Computed values

HfSnO₄ in Cm, No. 8 / DFT (PBEsol) / formation enthalpy: -2.54 eV per atom
M'-YTaO₄, input structure in space group P2/c / DFT-LDA (remark: doubtful: it includes the strain energy of another functional's geometry) / formation enthalpy: -3.66 eV per atom [measured: formation enthalpy -2067 kJ/mol (M' monoclinic, powder, 298 K, oxide melt solution calorimetry with literature oxide enthalpies)]
FeGeSi in Ima2 / PET-OMat-S (machine-learned potential) / formation enthalpy: -0.12 eV per atom
ScCo₃C in Pm-3m, No. 221 / PET-OMat-S (machine-learned potential) / formation enthalpy: -0.31 eV per atom
ThB₂C in R-3m, No. 166 / MACE-MPA-0 (machine-learned potential) / formation enthalpy: -0.57 eV per atom
CdTaSbO₆ in F-43m, No. 216 / SevenNet-0+D3(BJ) (machine-learned potential) / formation enthalpy: -1.83 eV per atom
cubic perovskite AgMgF₃ in Pm-3m, No. 221 / PET-MAD-S 1.6 (machine-learned potential) / formation enthalpy: -2.78 eV per atom
In₂NP in R3m, No. 160 / DFT (PBEsol) / formation enthalpy: 0.06 eV per atom
Cu₄CdMgSn₂S₈ in P-42m, No. 111 / PET-OMat-S (machine-learned potential) / formation enthalpy: -0.52 eV per atom
Na₂Al₂SiSn in P4mm, No. 99 / PET-OMat-S (machine-learned potential) / formation enthalpy: -0.11 eV per atom
Zr₂SiGe in Immm, No. 71 / vdW-DF-cx (remark: doubtful: it includes the strain energy of another functional's geometry) / formation enthalpy: -0.65 eV per atom
PdNi2 in P63/mmc / SevenNet-l3i5 (machine-learned potential) / formation enthalpy: 0.14 eV per atom
LaBiTi₂O₆ in P4/mmm, No. 123 / r2SCAN meta-GGA (remark: doubtful: it includes the strain energy of another functional's geometry) / formation enthalpy: -2.84 eV per atom
InGa₂N₂Sb in Imm2, No. 44 / DFT (PBE) / formation enthalpy: -0.04 eV per atom
In2AlP2Sb in Imm2 / r2SCAN meta-GGA / formation enthalpy: -0.34 eV per atom
MgZnAl₄O₈ in F-43m, No. 216 / PW91 / formation enthalpy: -2.98 eV per atom
Ag₃Bi₂PSe₆ in P-3m1, No. 164 / PET-MAD-S 1.6 (machine-learned potential) / formation enthalpy: -0.17 eV per atom
BaCaYNbO₆ in F-43m, No. 216 / MACE-MPA-0 (machine-learned potential) / formation enthalpy: -3.09 eV per atom
In₂SeS in Pmn2₁, No. 31 / WC (remark: doubtful: it includes the strain energy of another functional's geometry) / formation enthalpy: -0.53 eV per atom
Hg₄S₃Se in Pm, No. 6 / PET-OMat-S (machine-learned potential) / formation enthalpy: -0.14 eV per atom
VBGe₂ in R3m, No. 160 / DFT-LDA (remark: doubtful: it includes the strain energy of another functional's geometry) / formation enthalpy: 0.75 eV per atom
Pt₂Cu₃Al₅ in P4/mmm, No. 123 / revPBE (remark: doubtful: it includes the strain energy of another functional's geometry) / formation enthalpy: -0.46 eV per atom
Na2LiOs2O6 in R-3 / DFT-LDA (remark: doubtful: it includes the strain energy of another functional's geometry) / formation enthalpy: -1.57 eV per atom
Sc₅AlN₆ in C2/m, No. 12 / PET-OMAD-S (machine-learned potential) / formation enthalpy: -1.93 eV per atom